Computed values

Li3Ag5 (P4/mmm, no. 123), -0.5% biaxial strain in the (110) plane
functional: PBEsol
V/N: 16.9 Å3/atom

Ni3Ca2As (R-3m, no. 166)
functional: r²SCAN
V/N: 15.9 Å3/atom

USbBi (P4/nmm, no. 129), +2.4% biaxial strain in the (001) plane
functional: PBEsol
V/N: 28.2 Å3/atom

C3H5NS2 (P-1, no. 2), at 6 GPa
functional: r2SCAN+D3(BJ)
V/N: 8.8 Å3/atom
lab value: C3H5NS2 (P-1) at ambient pressure: volume 11.34 Å³/atom (120 K, diffraction)